Computed values

Compound & Space group & Case & Method & Remark & Result & measured \\
\hline
WMoS$_{2}$Se$_{2}$ & Cm & nanosheet, 2 monolayers & r2SCAN+D3(BJ) & - & computed band gap 1.25 eV & WMoS2Se2 (alloy, P63/mmc): optical gap = 1.74 eV (nanostructure, UV-Vis absorbance) \\
HfZrO$_{4}$ & I$\bar{4}$m2 & - & HSE06@PBE & - & computed band gap 5.98 eV & - \\
C54 TiGe$_{2}$ & - & (001) face, 6.6-Å-thick slab & PBE & - & electronic density of states near the Fermi level (within about 0.2 eV) 1.073 states/eV per atom & - \\
ZnI$_{2}$O$_{6}$ & P3 & nanosheet, 2 monolayers & PBE+D3(BJ) & - & energy of cleavage 0.90 J/m² & - \\
As$_{4}$P$_{3}$Br$_{3}$ & Cm & nanosheet, 2 monolayers & LDA & doubtful & ionisation energy 5.41 eV & - \\
B$_{2}$AlAsSb$_{2}$ & P3m1 & neutral Sb antisite on the As site, 24 atoms per supercell, pure elements as reference & PBEsol & - & ΔE$_{f}$ 1.37 eV & - \\
InGa$_{4}$P$_{5}$ & R3m & (11$\bar{2}$0) face, 7.8-Å-thick slab & LDA & - & ionisation energy 5.36 eV & - \\
CrMoCN & P3m1 & - & PBEsol & doubtful & electronic density of states near the Fermi level (within about 0.4 eV) 0.455 states/eV per atom & - \\
RhO$_{2}$ & P4$_{2}$/mnm & - & PBE & - & electronic density of states near the Fermi level (within about 0.4 eV) 0.595 states/eV per atom & - \\
TlGaPAs & R3m & (11$\bar{2}$0) face, 6.2-Å-thick slab & LDA & - & EA 4.80 eV & - \\
PtPdSi$_{2}$ & P2$_{1}$/m & (010) face, 3.6-Å-thick slab & PBEsol & - & electronic density of states near the Fermi level (within about 0.2 eV) 0.623 states/eV per atom & - \\
Bi$_{4}$S$_{3}$Te$_{3}$ & Cm & neutral Bi monovacancy (site 3 of 4), simulation box of 30 atoms & PBE+D3(BJ) & - & computed largest spacing between adjacent energy levels near the Fermi level 0.301 eV; computed occupied-unoccupied gap 0.000 eV & undoped Bi2Te1.5S1.5 (alloy, R-3m): band gap = 0.2 eV (ARPES at 10-80 K) \\
Ti$_{2}$HfCN$_{2}$ & Cm & neutral C monovacancy, biaxial ε$_{∥}$ = -1.5% on (11$\bar{2}$0), 24 atoms/cell & PBEsol & - & average outward displacement of the defect's nearest neighbors 0.061 Å; largest displacement of a host atom 0.093 Å & - \\
Hf2NbN3 & Cmcm & (001) surface, 6.7 Å film & PET-OMAD-S (machine-learned potential) & - & specific surface energy 1.29 J/m² & - \\
Sn$_{3}$GeO$_{8}$ & P2/m & neutral Ge antisite on the Sn site (site 1 of 2), simulation box of 24 atoms & PBEsol & - & average outward displacement of the defect's nearest neighbors -0.111 Å; largest displacement of a host atom 0.128 Å & - \\
Pb$_{3}$MgSe$_{2}$Te$_{2}$ & R$\bar{3}$m & neutral Pb monovacancy (next to 6 Te), 32 atoms per supercell, pure elements as reference & PBEsol & - & ΔE$_{f}$ 1.77 eV & - \\
KGaF$_{4}$ & I$\bar{4}$m2 & - & PET-MAD-S 1.6 (machine-learned potential) & - & cell volume per atom 15.7 Å^3/atom & KGaF4 (Pnma): volume = 14.56 Å³/atom (diffraction) \\
PtPdRu$_{2}$Si$_{4}$ & Pm & - & LDA & - & computed occupied-unoccupied gap 0.000 eV & - \\
Ta$_{8}$Co$_{3}$Ni & P422 & - & EAM (force field) & - & aggregate shear-wave velocity V$_{S}$ 1.824 km s⁻¹; elastic-constant Debye temperature T$_{D}$ 244.4 K & - \\
LiCu$_{3}$In$_{2}$ & P$\bar{3}$m1 & substitutional Ag on the Cu site (site 1 of 4), 16.7% Ag doping & PBE & - & a 4.256 Å; length of lattice vector c 14.90 Å; ⟨d⟩ from the doped site to its 8 NNs 2.784 Å; change in cell volume per atom 3.401 % & - \\
WMoSe$_{4}$ & Pmma & nanosheet, 2 monolayers & rev-vdW-DF2 & doubtful & electron band mass 0.70 mₑ & - \\
WVO$_{4}$ & Cmmm & (010) face, 6.9-Å-thick slab & PBE & - & magnetic moment 0.38 μB per atom & - \\
h-BN-type MgO & - & (11$\bar{2}$0) face, 8.8-Å-thick slab & r2SCAN+D3(BJ) & - & ionisation energy 5.54 eV & MgO (Fm-3m): ionisation energy = 6.7 eV (MIES) \\
Ag$_{2}$CuAl$_{9}$ & P4/mmm & neutral B at an interstitial site, simulation box of 24 atoms & revPBE & doubtful & electronic density of states near the Fermi level (within about 0.4 eV) 0.349 states/eV per atom & - \\
PbF2 & - & (001) film, about 8 Å thick, with Cd for the outermost Pb & PBEsol & - & ionisation energy 7.28 eV & - \\
argutite (GeO$_{2}$) & - & (100) face, 17.7-Å-thick slab & HSE06@PBE & - & EA 6.06 eV & - \\
CsRbSnBr6 & F-43m & - & PBEsol & - & Voigt–Reuss–Hill shear modulus 6.39 GPa; polycrystalline Young's modulus (Hill) 16.27 GPa; elastic stiffness c11 17.81 GPa; elastic stiffness c12 8.96 GPa; elastic stiffness c44 8.18 GPa; maximum zone-centre phonon frequency ω$_{max}$ of the modelled cell 208.7 cm^-1 & - \\
TiSnSe4 & P-3m1 & neutral Ti vacancy, 24-atom cell & PBE+D3(BJ) & - & electronic density of states near the Fermi level (within about 0.4 eV) 0.318 states/eV per atom & - \\
WMoN$_{2}$ & P$\bar{6}$m2 & neutral W antisite on the Mo site, simulation box of 36 atoms & r2SCAN & - & average outward displacement of the defect's nearest neighbors -0.031 Å; largest displacement of a host atom 0.034 Å & - \\
MgSnN$_{2}$ & R3m & substitutional S on the N site (next to 3 Mg and 1 Sn), 1 of 14 replaced & PBE+D3(BJ) & - & computed occupied-unoccupied gap 0.000 eV & - \\
MoTe$_{2}$ & - & neutral Te monovacancy in a sheet, simulation box of 36 atoms & PBEsol & - & EA 4.14 eV & - \\
M'-YTaO4 & P2/c & - & PBEsol & - & cell volume per atom 12.1 Å^3/atom & volume = 12.22 Å³/atom (diffraction) \\